Computed values

- orthorhombic intermetallic Sr$_3$Mg$_2$Au$_3$Sn (010) surface (Amm2, No. 38), slab thickness = 13.5 Å: HSE12s work function 2.81 eV
- Zr2GaN (R3m), (11-20) surface, 9.7 Å film: hybrid DFT (HSE06) work function 2.99 eV
- YScAu2Ga2, (11-20) film, about 9 Å thick: BEEF-vdW work function 4.44 eV
- La$_2$AgSi (lanthanum silver silicide), thin film exposing the (010) face, ~9 Å thick, indexed on the ordered crystal's axes, outermost Ag replaced by Au: DFT (LDA) work function 3.17 eV
- orthorhombic intermetallic Fe$_3$Ir (100) surface (Pmmn, No. 59), slab thickness = 4.0 Å: optB88-vdW work function 4.99 eV
- rhombohedral intermetallic SrNiCu$_2$Ga$_4$ (10-10) surface (R-3m, No. 166), slab thickness = 5.9 Å: BEEF-vdW work function 4.12 eV
- rhombohedral intermetallic NiCu$_3$Al$_3$ (11-20) surface (R3m, No. 160), slab thickness = 5.4 Å: DFT (LDA) work function 4.30 eV
- MgSc2Hf (P4/mmm), (110) surface, 9.0 Å film: DFT (PBEsol) work function 3.48 eV
- hexagonal MnS$_2$ (manganese disulfide) (P6$_3$mc, No. 186), 2D form, 2-layer-thick film: rev-vdW-DF2 work function 5.93 eV
- tetragonal intermetallic ZrCo$_2$Ni$_4$ (101) surface (I4/mmm, No. 139), slab thickness = 7.3 Å: HISS (remark: doubtful) work function 4.37 eV
- orthorhombic intermetallic Pt$_4$Pd$_3$ (010) surface (Immm, No. 71), slab thickness = 5.9 Å: DFT (r2SCAN) work function 5.48 eV
- tetragonal intermetallic Pd$_2$Ni (100) surface (I4/mmm, No. 139), slab thickness = 4.1 Å: hybrid DFT (HSE06) work function 4.46 eV
- tetragonal FeSi$_2$ (iron disilicide) (P4/mmm, No. 123), (110) face, slab thickness = 9.5 Å: hybrid DFT (HSE06) work function 4.91 eV [experiment: FeSi2 (Cmce): work function = 4.7 eV (film, ultraviolet photoelectron spectroscopy)]
- tetragonal intermetallic Ta$_2$Ru$_3$IrAl$_2$ (110) surface (P4mm, No. 99), slab thickness = 4.3 Å: DFT (r2SCAN) work function 4.68 eV
- NbW2Mo (F-43m), (110) surface, 6.7 Å film: WC work function 4.50 eV
- tetragonal ZrCu$_2$Si$_2$ (zirconium copper silicide) (I4/mmm, No. 139), (100) face, slab thickness = 11.2 Å: DFT (r2SCAN) work function 4.70 eV
- monoclinic TaNi$_2$S$_3$ (tantalum nickel sulfide) (P2$_1$/m, No. 11), 2D form, 2-layer-thick film: r2SCAN+D3(BJ) work function 5.38 eV
- In$_2$PbF$_4$ (indium lead fluoride), neutral antisite Pb on the In sublattice in a sheet, cell size N$_{atoms}$ = 28: HISS (remark: doubtful) work function 2.71 eV
- orthorhombic Pd$_2$NiTe$_2$ (palladium nickel telluride) (Ibam, No. 72), (010) face, slab thickness = 16.9 Å: r2SCAN+rVV10 work function 4.67 eV
- In2S (P31m), (10-10) surface, 22.8 Å film: DFT (PBEsol) work function 3.83 eV
- Hf2Ni2Zn3 (C2/m), (100) surface, 8.2 Å film: optPBE-vdW work function 3.99 eV
- rhombohedral ScO (scandium monoxide) (R-3m, No. 166), (11-20) face, slab thickness = 9.8 Å: N12 work function 2.48 eV
- monoclinic Hf$_2$Te$_3$ (hafnium telluride) (P2$_1$/m, No. 11), (010) face, slab thickness = 9.7 Å: DFT (r2SCAN) work function 4.38 eV
- orthorhombic intermetallic CoPt$_2$Cu$_4$ (010) surface (Immm, No. 71), slab thickness = 3.6 Å: DFT (PBEsol) work function 4.91 eV